First-principles data

Calculations on Co4Ga (space group I4/m) ((001) biaxial strain, ε = -1.2%) with LDA yield an atomic volume of 10 Å³/atom.
Calculations on Sc2MnAuC (space group P4/mmm) with PBEsol (remark: not the ground state) yield an atomic volume of 15 Å³/atom.
Calculations on Ti2Pt3S4Se6 (space group P3m1) (at 2 GPa) with rev-vdW-DF2 yield an atomic volume of 20 Å³/atom.
With vdW-DF3-opt2, we obtain for Bi2Sb2S3 (space group R-3m) an atomic volume of 27 Å³/atom.
Calculations on Ni9Al2Si (space group P4/mmm) with MACE-MPA-0 (machine-learned potential) yield an atomic volume of 11 Å³/atom.
Calculations on CrSn2TaO8 (space group Immm) with PBEsol yield an atomic volume of 11 Å³/atom.
Calculations on Zr4Au4AlGa3 (space group P-43m) (ε_[001] = +1%, uniaxial) with HSE06 yield an atomic volume of 21 Å³/atom.
Calculations on Li3Cu3P2S8 (space group P1) with PBEsol yield an atomic volume of 18 Å³/atom.
Calculations on CsRbO2 (space group Aem2) (ordered, space group C2, 50% unlike pairs) with HSE06 yield an atomic volume of 25 Å³/atom.
With PBEsol, we obtain for CdBeSSe (space group R3m) an atomic volume of 21 Å³/atom.
With rev-vdW-DF2, we obtain for CsAu (space group Pm-3m) an atomic volume of 40 Å³/atom. As measured, it has a volume of 38.71 Å³/atom (diffraction).
With r2SCAN, we obtain for SnC (space group P-4m2) an atomic volume of 18 Å³/atom.
With r²SCAN+rVV10, we obtain for CaAg2Si2 (space group I4/mmm) ((100) biaxial strain, ε = -2.4%) an atomic volume of 18 Å³/atom.
Calculations on Hf2ZrSiC4 (space group P3m1) (ordered, space group P3m1, 30% unlike pairs) with r2SCAN yield an atomic volume of 15 Å³/atom.
Calculations on PbSiGe2 (space group Amm2) with PET-OMat-S (machine-learned potential) yield an atomic volume of 27 Å³/atom.
Calculations on Hf5Ga4 (space group P63/mcm) with r2SCAN yield an atomic volume of 19 Å³/atom.
Calculations on HfTiSiGe (space group P21/m) ((001) biaxial strain, ε = +1.6%) with PBEsol yield an atomic volume of 16 Å³/atom.
Calculations on Cr2PdTe6 (space group P-31m) (at p = 4 GPa) with PBEsol yield an atomic volume of 23 Å³/atom.
Calculations on Rb2TeCl4Br2 (space group I4/mmm) (ε_[110] = -1.6%, uniaxial) with CHGNet 0.3.0 (machine-learned potential) yield an atomic volume of 34 Å³/atom.
With PBEsol, we obtain for Hf2WTiO8 (space group C222) an atomic volume of 13 Å³/atom.
Calculations on ZrPt6Cu (space group P4/mmm) with r²SCAN+rVV10 yield an atomic volume of 15 Å³/atom.
With MACE-MPA-0 (machine-learned potential), we obtain for BeZnSi2As4 (space group I-42m) an atomic volume of 21 Å³/atom.
With LDA, we obtain for WNi8 (space group I4/mmm) an atomic volume of 11 Å³/atom.
With r2SCAN, we obtain for La2Fe2SiGe3 (space group P1) an atomic volume of 19 Å³/atom.
With PBEsol, we obtain for WTi3O8 (space group Immm) (remark: doubtful) an atomic volume of 11 Å³/atom.
Calculations on CsInTe2 (space group Ama2) with PBEsol yield an atomic volume of 49 Å³/atom. In the lab, CsInTe2 (C2/c) shows a volume of 42.56 Å³/atom (293 K, diffraction).
With HSE06, we obtain for HgZn2Cd2STe4 (space group P1) an atomic volume of 30 Å³/atom.
With MACE-MPA-0+D3(BJ) (machine-learned potential), we obtain for La3NbO7 (space group Pnma) an atomic volume of 15 Å³/atom. In the lab, it shows a volume of 14.94 Å³/atom (diffraction).
With r2SCAN, we obtain for Sc4AgMg2In (space group R-3m) an atomic volume of 22 Å³/atom.
Calculations on TiCo4Ir (space group F-43m) with r2SCAN (remark: doubtful) yield an atomic volume of 12 Å³/atom.
Calculations on Fe6BSi2 (space group P-62m) (+1.5% biaxial strain in the (0001) plane) with r2SCAN yield an atomic volume of 11 Å³/atom.
Calculations on LaSeCl (space group Pmmn) with rev-vdW-DF2 yield an atomic volume of 29 Å³/atom.